Calculated properties

Within r²SCAN, Al3Ga3N3P2As (P1) (2 + 2 superlattice) is found to have an energy of formation of -0.63 eV/atom. TaRh (P4/mmm) was studied in RPA@r²SCAN, where its energy of formation equals -0.47 eV/atom. Y2SnGe (C2/m) (4 + 4 superlattice) was studied in HSE, where its energy of formation equals -0.92 eV/atom. A free-standing 2D crystal of gallium(II) selenide (two layers, parallel, Se over Se) was studied in r²SCAN+D3(BJ), where its ionization energy equals 5.79 eV. Within rev-vdW-DF2, HfZrTi2Te8 (P2/m) (1 + 1 superlattice) is found to have an energy of formation of -0.78 eV/atom. Within DFT-LDA, Na2RhSbSe4 (P2_1/m) (2 + 2 superlattice) (remark: doubtful: the gap is so narrow that the bands may be crossed or inverted) is found to have a theoretical band gap of 0.10 eV. Within HSE, MnP-type zirconium monotelluride is found to have a density of states within about 0.4 eV of the Fermi level of 0.335 states/eV per atom. Within r²SCAN, Mg2Y3Al (P-3m1) is found to have a lattice constant a of 5.273 Å, a lattice constant c of 6.468 Å, a density of 3.650 g/cm³, a mean distance to the nearest neighbour of 3.207 Å and a mean distance from Al to its 8 nearest neighbours of 3.216 Å. Within r²SCAN+rVV10, PbTlSeBr (R3m) is found to have a density of 7.310 g/cm³, a mean distance to the nearest neighbour of 3.096 Å, a lattice constant a of 4.341 Å, a lattice constant c of 23.82 Å and a mean distance from Pb to its 6 nearest neighbours of 3.099 Å. Zr6Ge2N (P-31m) was studied in r²SCAN, where its density of states within about 0.4 eV of the Fermi level equals 0.761 states/eV per atom. Experiment gives Cd0.5Ca0.5O (alloy, Fm-3m) an optical gap of 2.83 eV. Within GW (G0W0@r²SCAN), CaCdO2 (P4/mmm) (3 + 3 superlattice) is found to have a theoretical band gap of 2.07 eV. cubic CaNbO3 was studied in MACE-MPA-0 (machine-learned potential), where its volume equals 13.2 Å³/atom. Within PET-OMat-S (machine-learned potential), ScNbCN (P-6m2) (2 + 2 superlattice) is found to have a shear modulus (Hill average) of 145.5 GPa, a Young's modulus (Hill average) of 360.1 GPa, a highest zone-centre vibration of the computed cell of 668.5 cm⁻¹, a Poisson's ratio (Hill average) of 0.237, a longitudinal speed of sound in a polycrystal of 8.439 km/s and a transverse speed of sound in a polycrystal of 4.954 km/s. A sheet of ZrSeHI (two layers, turned 180°, Se over I) was studied in vdW-DF-cx (remark: doubtful), where its ionization energy equals 2.82 eV. Sc3BiSbTe (P2/c) (2 + 2 superlattice) was studied in HSE, where its volume equals 25.8 Å³/atom. Within PBEsol+D3, Na4SiGeO6 (Cm) (2 + 2 superlattice) (remark: doubtful: it includes the strain energy of another functional's geometry) is found to have an energy of formation of -2.12 eV/atom. Within r²SCAN, BaSrCoGe (Pm) (1 + 1 superlattice) is found to have a density of 4.487 g/cm³, a mean distance to the nearest neighbour of 2.817 Å, a lattice constant a of 7.264 Å, a lattice constant b of 4.218 Å, a lattice constant c of 8.928 Å and a β of the conventional cell of 105.3 °. Hf2Ti2PdCu (Cmmm) (1 + 1 superlattice) was studied in GGA-PBEsol, where its density of states within about 0.4 eV of the Fermi level equals 0.704 states/eV per atom. CuHg2GaS4 (I-42m) was studied in r²SCAN, where its energy of formation equals -0.44 eV/atom. LuKF4 (P4/mmm) was studied in r²SCAN, where its energy of formation equals -3.95 eV/atom. CrMnAsP (Pm) (1 + 1 superlattice) was studied in r²SCAN, where its net moment equals 0.78 μB/atom. Ag4PtAu (P-3m1) (1 + 1 superlattice) was studied in PET-MAD-S 1.6 (machine-learned potential), where its shear modulus (Hill average) equals 34.87 GPa, its Young's modulus (Hill average) equals 95.08 GPa, its elastic constant C11 equals 191.6 GPa, its elastic constant C12 equals 96.97 GPa, its elastic constant C13 equals 75.91 GPa and its elastic constant C33 equals 168.4 GPa. Mg2Au4AlGa (P-3m1) (1 + 1 superlattice) was studied in rSCAN, where its density of states within about 0.4 eV of the Fermi level equals 0.211 states/eV per atom. PdCu3 (I4/mmm) was studied in DFT-LDA, where its density of states within about 0.4 eV of the Fermi level equals 0.337 states/eV per atom.